Simulation summary

Calculations on tetragonal yttrium orthoniobate with DFT-PBEsol yield a mean atomic volume of 12.1 Å³/atom. As measured, YNbO4 (C2/c) has a volume of 12.36 Å³/atom (diffraction).

Calculations on Y3In4Al2 in No. 12 with DFT-PBEsol yield a mean atomic volume of 23.0 Å³/atom.